Calculations on hexagonal Ti3Bi (No. 194) with AM05 yield a density of states within about 0.2 eV of the Fermi level of 1.589 states/eV per atom. With GGA-PBE, we obtain for NaLi7O4 (P-43m) (+1.5% shear strain between [110] and [001]) an energy relative to the unstrained cell of 0.113 meV/atom and a shear stress of 0.257 GPa. Calculations on hexagonal KHgCO3F (No. 187) with PW91 (remark: doubtful: it includes the strain energy of another functional's geometry) yield a formation energy of -1.5 eV/atom. With GFN1-xTB (tight binding), we obtain for trigonal GeSi5 (No. 156) (at 1 GPa) a lowest optical phonon at the zone centre (negative if imaginary) of 71.16 cm⁻¹. Calculations on trigonal GaAl2Sb2As (No. 156) (+3% biaxial strain in the (10-10) plane, other dimensions held) with PET-OMAD-S (machine-learned potential) (remark: without LO-TO splitting) yield a highest zone-center phonon of 318 cm-1. Calculations on NiCl2 (R-3m) (on the lattice of NiBr2) with rev-vdW-DF2 (remark: without LO-TO splitting) yield a highest zone-center phonon of 236 cm-1. With r²SCAN, we obtain for monoclinic Ta3VO10 (No. 6) (-1.5% biaxial strain in the (100) plane) a volume of 13 Å³/atom. With GGA-PBEsol, we obtain for Al3Sn (P63/mmc) a volume of 19 Å³/atom. Calculations on hexagonal AgInPCl (No. 187) (at 2 GPa) with rVV10 yield a density of states within about 0.2 eV of the Fermi level of 0.503 states/eV per atom and a mean Fermi velocity of 5.424 10⁵ m/s. Calculations on kesterite-type Cu2ZnGeSe4 (-1.5% biaxial strain in the (001) plane) with GGA-PBEsol yield a strain normal to the (001) plane of 1.857 %. Calculations on wurtzite ZnSe (P63mc) with PBE+D3(BJ) yield a volume of 23 Å³/atom. As measured, it has a volume of 22.39 Å³/atom (diffraction). Calculations on hexagonal ReSSe (No. 187) with PBE+D3(BJ) yield a density of 9.212 g/cm³, a mean distance to the nearest neighbour of 2.468 Å, a lattice constant a of 3.163 Å, a lattice constant c of 12.37 Å and a mean distance from the Re site to its 6 nearest neighbours of 2.468 Å. Calculations on monoclinic Ti3CN2 (No. 15) with r²SCAN yield a lattice constant a of 5.235 Å, a lattice constant b of 9.051 Å, a lattice constant c of 5.232 Å, a density of 5.223 g/cm³, a mean distance to the nearest neighbour of 2.118 Å and a β of the conventional cell of 109.6 °. Calculations on pyrite-type RuS2 (at 3 GPa) with GLLB-SC yield a theoretical band gap of 1.8 eV. When RuS2 (pyrite, Pa-3) at ambient pressure is measured, the band gap is 1.3 eV (indirect, approximate, optical absorption). With r²SCAN, we obtain for tetragonal LuVS4 (No. 141) (-3% uniaxial strain along [110]) a volume of 23 Å³/atom. With PET-MAD-S 1.6+D3(BJ) (machine-learned potential), we obtain for monoclinic Bi2Sb2Se3Te3 (No. 8) a volume of 31 Å³/atom. Calculations on Ti2W5 (Fmmm) with GGA-PBEsol yield a density of states within about 0.2 eV of the Fermi level of 0.885 states/eV per atom. Calculations on tetragonal Bi2RuAlO6 (No. 123) with GGA-PBE (remark: doubtful) yield a density of states within about 0.2 eV of the Fermi level of 0.359 states/eV per atom. Calculations on ε-GaTe with rev-vdW-DF2 yield a formation energy of -0.3 eV/atom. As measured, GaTe (C2/m) has a formation enthalpy of -78 kJ/mol (298 K, calorimetry). With GGA-PBE, we obtain for orthorhombic Mn2AlO4 (No. 74) (+0.5% biaxial strain in the (001) plane) a magnetic moment of 0.0 μB/atom. With SevenNet-l3i5 (machine-learned potential), we obtain for tetragonal NaLaZr2O6 (No. 123) a volume of 14 Å³/atom. Calculations on CuAu-ordered Ga2PAs (P-4m2) with MACE-MPA-0 (machine-learned potential) yield a volume of 22 Å³/atom. Calculations on rhombohedral Mn2NiCuSb2 (No. 160) (+0.8% uniaxial strain along [0001]) with GGA-PBE yield a density of states within about 0.2 eV of the Fermi level of 0.342 states/eV per atom, a spin polarisation near the Fermi level of 5.65 % and a largest spin moment on one atom of 3.991 μB. With r²SCAN, we obtain for CsRbVF6 (Cmcm) a magnetic moment of 0.1 μB/atom. With GGA-PBE, we obtain for hexagonal Mn5Si3 (No. 193) a density of 6.061 g/cm³, a mean distance to the nearest neighbour of 2.393 Å, a lattice constant a of 6.891 Å, a lattice constant c of 4.783 Å and a mean distance from the Mn site to its first shell of neighbours of 2.684 Å. As measured, it has a density of 6.02 g/cm³ (hexagonal, theoretical density) and a = 6.898, c = 4.802 Å (hexagonal D8_8). Calculations on rhombohedral CoPt2Fe (No. 166) with PET-OMat-S (machine-learned potential) yield a formation energy of -0.1 eV/atom. Calculations on Sn2Ge2SeS2Te (Pm) (-1.6% uniaxial strain along [001]) with rev-vdW-DF2 yield a longest distance from Te to its first shell of neighbours of 2.915 Å and a mean transverse strain of 0.437 %. With PET-MAD-S 1.6+D3(BJ) (machine-learned potential), we obtain for Ga8Te2Se5S (P3m1) a volume of 25 Å³/atom. Calculations on rhombohedral AgGaSSe (No. 160) (on the lattice of InGaSSe) with PBE+D3(BJ) yield a mean distance to the nearest neighbour of 2.475 Å and a mean distance from the Ag site to its 4 nearest neighbours of 2.537 Å. With GGA-PBEsol, we obtain for tetragonal Pb3SSeTe (No. 107) a formation energy of -0.4 eV/atom. Calculations on Cu2IrAg (C2/m) with SevenNet-l3i5 (machine-learned potential) (remark: without LO-TO splitting) yield a highest zone-center phonon of 221 cm-1. Calculations on Y2Zr2O7 (Fd-3m) (-2.4% biaxial strain in the (001) plane, other dimensions held) with r²SCAN+rVV10 yield a theoretical band gap of 3.2 eV.